DFT results

Ta4GaSi (I422, tetragonal)
functional: r²SCAN
density of states within about 0.2 eV of the Fermi level: 0.497 states/eV per atom
Drude plasma energy (mean over directions): 3.670 eV
Drude plasma energy (in the basal plane): 2.607 eV
Drude plasma energy (along c): 5.178 eV
resistivity times mean free path, ρλ (mean over directions): 16.09 10⁻¹⁶ Ω m²
resistivity times mean free path, ρλ (in the basal plane): 28.56 10⁻¹⁶ Ω m²

Cd2Hg2ZnS5 (R3m, rhombohedral), -1.5% equibiaxial strain in (0001)
functional: Stillinger-Weber (force field)
remark: without LO-TO splitting
highest zone-center phonon frequency: 446 cm-1

ScAl3O6 (P-6m2)
functional: r²SCAN
formation energy: -3.16 eV/atom

SrMgAg2 (R-3m)
functional: BEEF-vdW
resistivity times mean free path, ρλ (in the basal plane): 11.02 10⁻¹⁶ Ω m²
resistivity times mean free path, ρλ (along c): 21.20 10⁻¹⁶ Ω m²

ordered Sn0.6Si0.3Ge0.1 (R3m, rhombohedral), +0.5% [11-20] uniaxial strain
functional: r²SCAN
lattice constant a: 4.345 Å
lattice constant c: 53.26 Å
density: 4.955 g/cm³
mean distance to the nearest neighbour: 2.591 Å
shortest distance from Sn to its first shell of neighbours: 2.594 Å
longest distance from Sn to its first shell of neighbours: 2.846 Å

ordered ScGa0.5Al1.5 (R-3m, rhombohedral)
functional: r²SCAN
volume: 17.7 Å³/atom

ordered Ba0.2Ca0.8Te (C2/m, monoclinic), -3% equibiaxial strain in (001)
functional: HSE
calculated smallest direct gap: 2.636 eV

AuCu (I41/amd)
functional: r2SCAN+D3(BJ)-ATM
volume: 14.5 Å³/atom
measured: AuCu (P4/mmm): volume = 14.39 Å³/atom (diffraction)

H4SnNCl3 (R3, rhombohedral), under 4.5 GPa
functional: HSE06+D3
calculated smallest direct gap: 1.397 eV

Mn4Zn3GaGe4 (Amm2, orthorhombic)
functional: GGA-PBEsol
volume: 14.2 Å³/atom

Li2AgSbS4 (I-42m, tetragonal)
functional: GGA-PBEsol
volume: 21.7 Å³/atom

BaZnGa (C2/m, monoclinic)
functional: HISS
remark: doubtful: it relaxed to a cell whose proportions differ from the given one's by over 8%
volume: 27.1 Å³/atom

CuInGe2O6 (R3, rhombohedral)
functional: r2SCAN+rVV10
formation energy: -1.51 eV/atom

BaCaMo4O8 (Amm2), +3.6% uniaxial strain along [001]
functional: r2SCAN+SOC
volume: 12.0 Å³/atom

ordered In0.25Ga0.5Al0.25 (Pmmm, orthorhombic)
functional: HSE
remark: doubtful: the k-mesh, or the interpolation on it, may be too coarse
density of states within about 0.2 eV of the Fermi level: 0.340 states/eV per atom
mean Fermi velocity: 10.54 10⁵ m/s

ordered Sc0.8Ga0.2N (I4/m, tetragonal)
functional: HSE
formation energy: -1.65 eV/atom

MoCoAl2 (P4/mmm)
functional: SevenNet-l3i5 (machine-learned potential)
remark: not the ground state; doubtful: it relaxed to a cell whose proportions differ from the given one's by over 8%
formation energy: -0.27 eV/atom

Pt3Cd (Cmmm, orthorhombic), in the unit cell of Pt3In
functional: r²SCAN
calculated band gap: 0.00 eV

silicon carbide (P3m1, trigonal), +1.5% [11-20] uniaxial strain
functional: HISS
calculated smallest direct gap: 4.438 eV
energy relative to the unstrained cell: 3.669 meV/atom
uniaxial stress, positive in tension: 7.657 GPa
measured: unstrained SiC (3C, F-43m): smallest direct gap = 6.0 eV (298 K)

Ge3SSeTe4 (P3m1, trigonal)
functional: rev-vdW-DF2
volume: 27.0 Å³/atom

FrAuSe (Cmcm, orthorhombic), in the unit cell of FrAuS
functional: r2SCAN+D3(BJ)-ATM
static dielectric constant: 6.9

Ir (R-3m)
functional: r²SCAN
volume: 14.2 Å³/atom
measured: Ir (Fm-3m): volume = 14.15 Å³/atom (diffraction)

lithium oxide (P4_2/mnm, tetragonal)
functional: TASK
calculated smallest direct gap: 5.680 eV

NaInTe2 (C2, monoclinic)
functional: HSE
calculated smallest direct gap: 1.427 eV

La2Y2PSbBi2 (P2/m), -2.4% biaxial strain in the (100) plane
functional: LDA
volume: 28.8 Å³/atom

Mg3PI3 (Pm, monoclinic)
functional: vdW-DF2
volume: 36.4 Å³/atom

CS14 (R-3m, rhombohedral), under 4.5 GPa
functional: SevenNet-0+D3(BJ) (machine-learned potential)
lowest optical phonon at the zone centre (negative if imaginary): 35.73 cm⁻¹

TaPd5 (Cmmm, orthorhombic), +2.4% equibiaxial strain in (010)
functional: MACE-MPA-0 (machine-learned potential)
remark: without LO-TO splitting
highest zone-center phonon frequency: 194 cm-1

Cu2AuZn3 (P4/mmm, tetragonal)
functional: HSE
lowest optical phonon at the zone centre (negative if imaginary): 69.85 cm⁻¹

ScInBiO2 (I4mm, tetragonal)
functional: GGA-PBEsol
volume: 18.0 Å³/atom

BaSrMg4 (F-43m)
functional: r²SCAN
volume: 32.8 Å³/atom

AgAlSe2 (P-4m2)
functional: GGA-PBEsol
calculated band gap: 0.67 eV
measured: AgAlSe2 (chalcopyrite, I-42d): band gap = 2.55 eV